Computed values

Crystal & Symmetry & Case & Theory & Remark & Magnetization M [Bohr magnetons per atom] & experiment \\
\hline
Sn3Pd12Cr & No. 123 & - & PBEsol & - & 0.2 & - \\
PbCoRh2 & No. 139 & strained +1.5% in shear between [001] and [100] & r2SCAN & doubtful: it relaxed to a cell whose proportions differ from the given one's by over 8% & 0.6 & - \\
Y5FeAg4 & P4/mmm & - & r2SCAN & - & 0.2 & - \\
Cu3Co & No. 221 & tetrahedral magnetic structure & LDA & - & 0.0 & - \\
MnCo2B4 & Immm & spins up-down-up-down & rMS-RPBEl & - & 0.0 & - \\
L10 iron platinum & No. 123 & strained +3% in shear between [110] and [001] & r²SCAN+SOC & - & 1.8 & unstrained FePt (P4/mmm): net moment 1.7 μB/atom \\
Fe2Ca6O & No. 225 & - & r2SCAN & doubtful: the run may have ended in a false, metastable or unconverged electronic or spin state & 0.5 & - \\
Ni8Co4Fe & No. 12 & under 6 GPa pressure & BEEF-vdW & - & 1.1 & - \\
GaIr2Mn2Ti2Si & No. 21 & uud spin arrangement & PBEsol & doubtful & 0.1 & - \\
Ni3PtFe & No. 44 & in the FeCoNi3 lattice & PBEsol & - & 0.9 & - \\
NbVS2Se2 & P-3m1 & spins ferromagnetic & optB86b-vdW & - & 0.1 & - \\
Fe7Nb2 & No. 12 & in the Hf2Fe7 lattice & r2SCAN & - & 1.7 & - \\
FeMnSe2 & No. 115 & +3% uniaxial deformation along [001], cell otherwise fixed & r²SCAN+D3(BJ) & - & 1.0 & - \\
AuCo7 & No. 225 & - & PBEsol+SOC & - & 1.5 & - \\
Hg3Cr & No. 139 & - & mBEEF & not the ground state & 0.0 & - \\
Pt3NiSrS5O3 & No. 8 & - & HISS & - & 0.2 & - \\